First-principles data

* InLiRbCsH6 (P3m1), +1.6% (0001) biaxial strain, out-of-plane dimension fixed: DFT-HSE06 computed Eg 2.54 eV
* cubic iron(II,III) oxide, external pressure of 15 GPa: r2SCAN+rVV10 computed Eg 0.00 eV
* Cd3SSeTe (Imm2), cell parameters taken from Hg3SSeTe: MVS computed Eg 1.71 eV
* Al3GaAs3Sb (Cm), -1.5% (100) biaxial strain, out-of-plane dimension fixed: DFT-HSE06 computed Eg 1.41 eV
* KBaSrLa3Ca6 (I4mm): HISS computed Eg 0.00 eV
* Sn2GeSe3 (P3m1), +1.6% (11-20) biaxial strain, out-of-plane dimension fixed: SOGGA11 computed Eg 0.00 eV
* ZnPtAuHf (F-43m): r2SCAN+SOC computed Eg 0.00 eV
* PtTe (R-3m), +1.6% (0001) biaxial strain, out-of-plane dimension fixed: HISS computed Eg 0.00 eV; vs expt.: unstrained PtTe (R-3m): band gap = 0 eV (a metal, no gap)